Computed values

Task: estimate the r²SCAN+rVV10 result for K<sub>2</sub>SnO<sub>2</sub>F<sub>2</sub> (space group #139).
Answer: calculated energy band gap 1.97 eV

Task: estimate the HSE06 result for HfMoO<sub>4</sub>(TeO<sub>3</sub>) (space group #1).
Answer: calculated energy band gap 4.84 eV

Task: estimate the HSE06 result for RbAuCl2 (space group I-42m).
Answer: calculated energy band gap 3.64 eV

Q: What does HSE06 give for Tl<sub>2</sub>InBr<sub>3</sub> (space group #63)?
A: The calculated energy band gap is 2.31 eV.

Task: estimate the HSE06 result for Y<sub>3</sub>Si<sub>2</sub>O<sub>6</sub>Cl<sub>5</sub> (space group #12).
Answer: calculated energy band gap 6.14 eV

Q: What does HSE06 give for 1T'''-MoS<sub>2</sub>?
A: The calculated energy band gap is 0.98 eV.

Task: estimate the r2SCAN result for RbClO<sub>4</sub> (space group #11).
Answer: calculated energy band gap 6.56 eV

Q: What does HSE06 give for TlTaO<sub>3</sub> (space group #160)?
A: The calculated energy band gap is 2.19 eV.

Q: What does HSE06 give for Li3BiO4 (space group I4/mmm)?
A: The calculated energy band gap is 2.55 eV.

Task: estimate the HSE06 result for LaLu<sub>3</sub>TeSe<sub>5</sub> (space group #1).
Answer: calculated energy band gap 1.61 eV

Q: What does HSE06 give for cubic double perovskite Cs<sub>2</sub>BiAuBr<sub>6</sub>?
A: The calculated energy band gap is 0.91 eV.

Q: What does HSE06 give for Ga<sub>2</sub>TeS<sub>2</sub> (space group #109)?
A: The calculated energy band gap is 3.05 eV.

Q: What does PBE give for LaC<sub>4</sub> (space group #55)?
A: The calculated energy band gap is 0.00 eV.

Task: estimate the HSEsol result for TlGaSe<sub>2</sub> (space group #140).
Answer: calculated energy band gap 0.79 eV
As measured, TlGaSe2 (monoclinic, C2/c) has a band gap of 1.95 eV (indirect).

Task: estimate the r²SCAN+rVV10 result for Cd<sub>4</sub>MnTe<sub>5</sub> (space group #82).
Answer: calculated energy band gap 1.50 eV
Measurements on Cd0.8Mn0.2Te (alloy, F-43m) find a band gap of 1.9 eV (0 K, band-edge photoluminescence).

Q: What does r²SCAN+rVV10 give for TaBr3 (space group P-62m)?
A: The calculated energy band gap is 0.73 eV.

Task: estimate the HSE06 result for Rb<sub>4</sub>IBr<sub>3</sub> (space group #221).
Answer: calculated energy band gap 5.21 eV

Task: estimate the r²SCAN+rVV10 result for Hg<sub>3</sub>Te<sub>2</sub>S (space group #5).
Answer: calculated energy band gap 0.78 eV

Q: What does HSE06 give for Nb<sub>4</sub>I<sub>13</sub>Br<sub>3</sub> (space group #1)?
A: The calculated energy band gap is 1.25 eV.

Q: What does HSE06 give for Zr<sub>2</sub>BrCl<sub>5</sub> (space group #38)?
A: The calculated energy band gap is 1.10 eV.

Task: estimate the HSE06 result for Rb<sub>3</sub>AuO (space group #63).
Answer: calculated energy band gap 1.40 eV

Q: What does HSE06 give for columbite-type CaNb<sub>2</sub>O<sub>6</sub>?
A: The calculated energy band gap is 5.47 eV.

Task: estimate the r²SCAN+rVV10 result for GdO(NO<sub>3</sub>) (space group #39).
Answer: calculated energy band gap 3.36 eV

Q: What does r²SCANh give for ZnAl<sub>2</sub>S<sub>4</sub> (space group #160)?
A: The calculated energy band gap is 0.87 eV.
Experiment gives ZnAl2S4 (Fd-3m) a band gap of 3.5 eV (single crystal, 300 K, optical absorption edge).

Q: What does r²SCAN+rVV10 give for La₆PdI₁₀ (space group P1̄) (spin-unpolarized)?
A: The calculated energy band gap is 0.00 eV.

Task: estimate the r2SCAN result for Ba<sub>4</sub>Sr<sub>8</sub>Au<sub>3</sub> (space group #164).
Answer: calculated energy band gap 0.00 eV

Q: What does DD-r²SCANH with spin-orbit coupling give for ilmenite-type CaSnO<sub>3</sub>?
A: The calculated energy band gap is 6.17 eV.
Measurements on it find a band gap of 4.4 eV (powder, optical absorption).

Q: What does r2SCAN give for Zr<sub>10</sub>Co<sub>10</sub>Ga<sub>10</sub>H<sub>9</sub> (space group #81)?
A: The calculated energy band gap is 0.00 eV.

Task: estimate the r2SCAN result for Sr<sub>2</sub>Fe<sub>3</sub>NiAs<sub>4</sub> (space group #2).
Answer: calculated energy band gap 0.00 eV

Q: What does r2SCAN give for Ni<sub>3</sub>SnP<sub>6</sub> (space group #15)?
A: The calculated energy band gap is 0.23 eV.

Task: estimate the an optimally tuned hybrid with spin-orbit coupling result for In<sub>2</sub>AlN<sub>3</sub> (space group #36).
Answer: calculated energy band gap 2.18 eV

Q: What does r²SCAN+rVV10 give for LiRuWO<sub>6</sub> (space group #60)?
A: The calculated energy band gap is 0.69 eV.